Calculated properties

PBE0@PBE run on halite (common salt), (110) surface plane, d_slab = 6.0 Å finished: calculated smallest direct gap = 6.058 eV [observed: bulk NaCl (Fm-3m): band gap 9.0 eV (approximate, optical absorption)]
DFT-PBEsol run on CoPtSi2 [Pmc2_1], (010) surface plane, d_slab = 11.8 Å finished: D(E) averaged from about 0.2 eV below to about 0.2 eV above EF = 0.309 states/eV per atom
r2SCAN+rVV10 run on Ni3Ga4 [C2/m] finished: average volume per atom = 14 A^3/atom [observed: Ni3Ga4 (Ia-3d): volume 13.27 Å³/atom (diffraction)]
DFT-PBEsol run on metacinnabar (mercury(II) sulfide), (110) surface plane, d_slab = 8.4 Å finished: E_vac − E_CBM = 4.8 eV
SevenNet-l3i5 (machine-learned potential) run on HfTiSi4 [P-1], yttrium substituting for hafnium, 1 of 6 replaced finished: substitutional energy = 0.7 eV
DFT-PBE run on HfZrSeSTe2, sheet finished: calculated band-gap energy = 0.0 eV
r2SCAN+D4 run on orthorhombic silicon(IV) selenide finished: calculated largest spacing between adjacent energy levels near the Fermi level = 1.816 eV, calculated highest occupied to lowest unoccupied eigenvalue gap = 1.816 eV [observed: SiSe2 (phase not stated): band gap 2.4 eV]
HSE06@PBE run on Ge5Si [P3m1], (11-20) surface, 4.0 Å film, hydrogen-capped finished: E_vac − E_CBM = 2.8 eV
DFT-PBEsol run on SnSiO4 [Pc] finished: θD^el = 256.6 K
DFT-PBEsol run on AgAl5 [C2/m] finished: average volume per atom = 17 A^3/atom
DFT (LDA) run on WSeTe, chlorine substituting for tellurium in a sheet, 1 of 12 replaced (remark: doubtful) finished: total spin moment ms of the cell = 0.336 Bohr magnetons, maximum local spin moment = 0.041 Bohr magnetons
DFT (LDA) run on Al2GeSiO7 [Cm], (010) surface, 11.8 Å film finished: E_vac − E_CBM = 4.5 eV
DFT (LDA) run on PdTaNbSe6 [Cm], 2D form, 2L finished: D(E) averaged from about 0.2 eV below to about 0.2 eV above EF = 0.161 states/eV per atom
HSE06@PBE run on AgLiCl2 [R-3m], (10-10) surface plane, d_slab = 4.3 Å finished: ionization potential = 6.3 eV
DFT-PBEsol run on TiV2Fe3 [P-3m1] finished: D(E) averaged from about 0.4 eV below to about 0.4 eV above EF = 1.062 states/eV per atom, spin polarisation in the vicinity of the Fermi level = 45.59 %, maximum local spin moment = 0.828 Bohr magnetons, Drude ħω_p (rms average over x, y and z) = 4.376 eV, free-carrier plasma energy in the ab plane = 4.264 eV, c-axis unscreened plasma energy = 4.591 eV
DFT (LDA) run on TiNiCd [P-62m], gold substituting for nickel (next to 3 Cd, 2 Ni and 6 Ti), doped with 16.7% gold finished: D(E) averaged from about 0.4 eV below to about 0.4 eV above EF = 0.881 states/eV per atom